Within PBEsol, BaNiZnH6 (space group P-6m2) is found to have a mean atomic volume of 9.9 Å³ per atom. In experiments on CuInS2 (I-42d), the volume is 21.04 Å³/atom (diffraction). roquesite (CuInS2) was studied in SOGGA, where its mean atomic volume equals 20.5 Å³ per atom.